RbAlBiH [R3m]; DFT (r2SCAN); ΔE_f: -0.35 eV/atom
T-TaYO₄ [No. 88]; mBEEF; direction-averaged hole mass m_h (harmonic mean): 2.183 m_e; median optical transition energy: 9.252 eV
Pb₂Ir₃Co₃Ca₄ [No. 166], (1+1) SL; DFT (PBEsol); DOS within ~0.4 eV of E_F: 1.021 states/eV per atom; DOS spin polarization near E_F: -33.37 %; largest on-site spin moment: 1.217 μ_B
Co₂Fe₄SiGe [No. 31], (2+2) SL; PET-OMat-S (machine-learned potential); ΔE_f: -0.27 eV/atom
NbSeS [No. 12]; rMS-RPBEl; calculated bandgap energy: 0.00 eV
Mo2NiPt [Pmm2], 1 + 1 superlattice; TM (remark: doubtful: it includes the strain energy of another functional's geometry); ΔE_f: -0.15 eV/atom
Ag₄Y₂AlLa [No. 129], (2+2) SL; DFT (r2SCAN); ΔE_f: -0.27 eV/atom
CoLaGe₂Si [No. 107]; PET-OMat-S (machine-learned potential); elastic stiffness coefficient c44: 53.13 GPa; max. Γ phonon freq. (computed cell): 345.2 1/cm; Voigt-Reuss-Hill Poisson ratio ν_VRH: 0.269; aggregate compressional wave velocity V_P: 4.986 km s⁻¹; polycrystalline transverse sound velocity: 2.803 km s⁻¹; Debye temperature from elastic constants: 352.5 K
Cr [No. 229]; MACE-MPA-0 (machine-learned potential); atomic volume: 11.8 Å³ per atom [measured: volume = 11.99 Å³/atom (diffraction)]
rock-salt CdO; sX-LDA; calculated bandgap energy: 0.90 eV [measured: optical gap = 2.5 eV (direct)]
LiSmTe2 [R-3m]; PBEsol+SOC; total magnetic moment per atom: 1.28 Bohr magnetons per atom
Sr₂Ba₂SeSTe₂ [No. 6], (2+2) SL; DFT (r2SCAN); ΔE_f: -2.20 eV/atom
TaTi [No. 59]; MACE-MPA-0 (machine-learned potential); ΔE_f: 0.07 eV/atom
Ba2Mg4Au2ZnCd [P4mm], 1 + 1 superlattice; SevenNet-0 (machine-learned potential) (remark: doubtful: it relaxed to a cell whose proportions differ from the given one's by over 8%); K_0: 35 GPa
Ti₂Ge [No. 140]; DFT (r2SCAN); theoretical density: 5.760 g/cm^3; mean nearest-neighbor separation: 2.617 angstrom; length of lattice vector a: 6.190 angstrom; lattice constant c: 5.066 angstrom; average bond length from Ti to its 15 closest atoms: 3.026 angstrom
SrCaGe2N2 [P21/m], 2 + 2 superlattice; MACE-MPA-0 (machine-learned potential); ΔE_f: -0.64 eV/atom
ordered Cr₂As₀.₅P₀.₅ [No. 123], (1+1) SL; MGGAC (remark: not the ground state); DOS within ~0.4 eV of E_F: 0.603 states/eV per atom; DOS spin polarization near E_F: -35.59 %; largest on-site spin moment: 3.066 μ_B
Heusler TiCo2Sn [Fm-3m]; PBEsol+DMFT; maximum dynamically screened moment of a d shell in the paramagnetic state: 0.525 μ_B; largest instantaneous d-shell magnetic moment: 1.592 μ_B; quasiparticle mass enhancement factor m*/m_b: 1.983
BiIn [No. 129]; DFT (r2SCAN) (remark: doubtful: it relaxed to a cell whose proportions differ from the given one's by over 8%); atomic volume: 31.7 Å³ per atom [measured: volume = 29.88 Å³/atom (diffraction)]
HfCrCN [No. 119], (1+1) SL; DFT-LDA; ΔE_f: -0.81 eV/atom
SnPb₃SeSTe₂ [No. 8], (1+1) SL; TM (remark: doubtful); direction-averaged hole mass m_h (harmonic mean): 0.175 m_e
Al₂YLaO₆ [No. 123], (1+1) SL; DFT (PBEsol); ΔE_f: -3.39 eV/atom
HgBeSi₂As₄ [No. 82]; MACE-MPA-0 (machine-learned potential); atomic volume: 22.1 Å³ per atom
antifluorite Mg₂C; DFT-LDA; ΔE_f: 0.20 eV/atom